1. ordered Zr₀.₅Ti₀.₅O₂ (P2₁): r2SCAN+rVV10 incompressibility 166 GPa; vs measured: Zr0.5Ti0.5O2 (columbite-type (alpha-PbO2), disordered cations, Pbcn): bulk modulus 144 GPa (ceramic, 300 K, high-pressure x-ray diffraction)
2. Be2Ge3O8 (P21/c): DFT-r2SCAN incompressibility 203 GPa
3. hexagonal BaTiO₃ (P6₃/mmc): DFT-r2SCAN incompressibility 156 GPa; vs measured: BaTiO3 (tetragonal perovskite, P4mm): bulk modulus 124.6 GPa (290 K, high-pressure neutron powder diffraction)
4. C4 Mo1 Ta4 (I4/m): DFT-r2SCAN incompressibility 292 GPa
5. LaNiC (P42/mmc): DFT-r2SCAN incompressibility 122 GPa
6. Mg3N2 (Ia-3): DFT-r2SCAN incompressibility 119 GPa
7. O4 Ta1 Ti1 (Cmmm): DFT-r2SCAN incompressibility 228 GPa
8. ordered Ta₁.₅Nb₁.₅Ga (R32): DFT-r2SCAN incompressibility 181 GPa
9. TiSnO4 (Cmm2): DFT-r2SCAN incompressibility 192 GPa
10. K2Ni2O3 (I213): r2SCAN+U incompressibility 37 GPa
11. Al1 As1 Be1 Te1 (Pmm2): DFT-r2SCAN incompressibility 65 GPa
12. Zn2AuInTe4 (I-4): DFT-r2SCAN incompressibility 49 GPa
13. Nb4 O15 Sr5 (P321): DFT-r2SCAN incompressibility 132 GPa
14. Al3 Re4 (I4/mmm): DFT-r2SCAN incompressibility 252 GPa
15. perovskite-type CdGeO₃: DFT-r2SCAN incompressibility 216 GPa
16. Mo1 Ta1 (P4/nmm): DFT-r2SCAN incompressibility 239 GPa